DFT results

compound  symmetry  system  functional  remark  result  expt.
In2NAs  R3m  (11-20) surface, thickness t = 3.9 Å  DFT (PBEsol)  -  average distance from each atom to its closest neighbor 2.202 Å; separation of the film's two opposite outermost atomic planes 3.084 Å; shortest nearest-neighbor distance 2.069 Å  -
La2GeBr2  R-3m  atomically thin sheet, layer count 2  PBE0@PBE  -  EA 3.78 eV  -
VSi2  -  (0001) film, about 8 Å thick  r2SCAN meta-GGA  doubtful  electron work function 4.08 eV  -
NiCu4  C2/m  -  PET-OMat-S (machine-learned potential)  -  heat of formation 0.00 eV/atom  -
Al5GaP6  C222  -  vdW-DF-cx  -  computed widest DOS gap near the Fermi level EF 1.586 eV; computed HOMO-LUMO gap 1.586 eV  -
Al2ScN3  P-3m1  O-on-N substitution (next to 1 Al and 4 Sc), site fraction 1/18  BLYP  doubtful: the moment doesn't fit the electron count, so bands are partly filled on this k-mesh  net spin magnetisation per cell 0.749 Bohr magnetons; maximum local spin moment 0.107 Bohr magnetons  -
perovskite BaZrS3  Pnma  Bi substituting for Zr, 25% Bi  DFT-LDA  -  computed widest DOS gap near the Fermi level EF 0.815 eV; computed HOMO-LUMO gap 0.000 eV  undoped BaZrS3 (Pnma): band gap 1.78 eV (powder, diffuse reflectance)
LuCoMnSi2  I-4m2  neutral Co vacancy, 25-atom cell  DFT (PBE)  -  average outward displacement of the defect's nearest neighbors -0.083 Å; displacement d_max of the most displaced host atom 0.083 Å  -
K4Ag2NbVS8  F222  -  r2SCAN meta-GGA  -  density 2.961 g cm⁻³; average distance from each atom to its closest neighbor 2.536 Å; lattice constant a 5.858 Å; lattice parameter b 13.15 Å; cell length c 22.49 Å; average distance d_avg from V to the 4 nearest atoms 2.171 Å  -
MnPtTe2  P-3m1  -  DFT (PBE)  -  lattice constant a 4.272 Å; cell length c 5.649 Å; density 9.398 g cm⁻³; average distance from each atom to its closest neighbor 2.832 Å; shortest nearest-neighbor distance 2.825 Å  -
Pt2GeSi  Pmc21  -  DFT (PBEsol)  -  density of states N(E) averaged over approximately EF ± 0.4 eV 0.261 states/eV per atom  -
orthorhombic nickel germanide  -  -  r2SCAN meta-GGA  -  density of states N(E) averaged over approximately EF ± 0.4 eV 0.292 states/eV per atom  -
α-silicon nitride  -  Al-on-Si substitution (site 2 of 2), site fraction 1/12  DFT-LDA  doubtful: it includes the strain energy of another functional's geometry  substitution energy 1.56 eV  -
MnGe  P213  -  DFT-LDA  -  magnetization M 0.89 μ_B/atom  saturation moment per atom 0.95 μB (B20, in a saturating field, 5 K, approximate; field-induced technical saturation above about 13 T, helimagnet, magnetization curves)
K4Ta2Sb2O11N  Amm2  close pair  B3LYP  doubtful  computed widest DOS gap near the Fermi level EF 1.649 eV  -
W4Ge3Si5  Amm2  As-on-Ge substitution (site 2 of 3), site fraction 1/6  r2SCAN meta-GGA  -  density of states N(E) averaged over approximately EF ± 0.4 eV 0.161 states/eV per atom  -